Simulation summary

Crystal  Symmetry  Case  Method  Remark  Highest zone-center phonon [cm-1]  experiment
fluorite-type SrCl2  Fm-3m  at 0.5 GPa  PET-OMAD-S (machine-learned potential)  without LO-TO splitting  182  -
trigonal TaMoC2  P-3m1, No. 164  keeping the TaNbC2 lattice  PET-OMAD-S (machine-learned potential)  without LO-TO splitting  639  -
hcp rhenium  P6_3/mmc, No. 194  biaxial ε∥ = -1.2%, (0001) plane  DFT-PBEsol  without LO-TO splitting  123  -
beta-beryllium oxide  -  -  DFT-PBEsol  without LO-TO splitting  975  BeO (bromellite, P63mc): highest zone-centre phonon = 1097 cm⁻¹ (Raman)
tetragonal TiTaNbAl5  P4/mmm, No. 123  -  PET-OMAD-S (machine-learned potential)  without LO-TO splitting  321  -
tetragonal diplatinum silicide (Pt2Si)  I4/mmm, No. 139  under 1.5 GPa  DFT-r2SCAN  without LO-TO splitting  338  -
TiMoGe  P3m1  -  DFT-r2SCAN  without LO-TO splitting  288  -
rock-salt MgSe  Fm-3m  -  DFT-PBEsol  without LO-TO splitting  191  -
WVN  P4/nmm  -  DFT-PBEsol  without LO-TO splitting  570  -
wurtzite zinc sulfide  P6_3mc, No. 186  starting from the wurtzite structure  PET-OMAD-S (machine-learned potential)  without LO-TO splitting  337  ZnS (F-43m): highest zone-centre phonon = 276.9 cm⁻¹ (inelastic neutron scattering at room temperature)
HT-lithium cobalt oxide  -  -  DFT-PBEsol  without LO-TO splitting  587  highest zone-centre phonon = 594 cm⁻¹ (powder, Raman mapping)
rock-salt NaBr  Fm-3m  -  DFT-PBEsol  without LO-TO splitting  137  NaBr (Fm-3m): highest zone-centre phonon = 135 cm⁻¹ (film, far-infrared transmission)